Calculated properties

- rhombohedral antimony tritelluride [R-3m, #166], at a pressure of 6 GPa: PBE+D4 volume 28.2 Å³ per atom [observed: Sb2Te3 (R-3m) at ambient pressure: volume = 31.97 Å³/atom (302 K, diffraction)]
- SnC [P3m1]: r2SCAN volume 16.1 Å³ per atom
- tetragonal HfZr3S8 [P-4m2, #115], at a pressure of 1.5 GPa: GFN1-xTB (tight binding) volume 20.6 Å³ per atom
- tetragonal Mg2SnSiN4 [I-4, #82], +0.8% axial strain in the [001] direction: LDA volume 12.0 Å³ per atom
- InGaN2 [P3m1]: PW91 volume 14.0 Å³ per atom
- NbTiN2 [P4/mmm], +2% biaxial strain in the (100) plane: PBEsol volume 10.2 Å³ per atom
- pyrite-type stannic oxide: MACE-MPA-0 (machine-learned potential) volume 11.4 Å³ per atom [observed: SnO2 (P42/mnm): volume = 11.92 Å³/atom (diffraction)]
- trigonal SnSi4C5 [P3m1, #156], -1% axial strain in the [1-100] direction: PBE volume 11.6 Å³ per atom